C4H12GaNO (P21/c): calculated and measured properties

### Volume
| source | value | notes |
|---|---|---|
| r²SCAN+rVV10 | 8.59 Å³/atom | calculated |
| expt. | 9.16 Å³/atom | 153 K, diffraction |